PbGe₇ [P3m1, #156]
functional: GGA-PBEsol
volume: 25 Å^3/atom

Cr₂O₃ [R3̄c, #167]
functional: SevenNet-0 (machine-learned potential)
remark: not the ground state
volume: 10 Å^3/atom
observed: volume 9.62 Å³/atom (diffraction)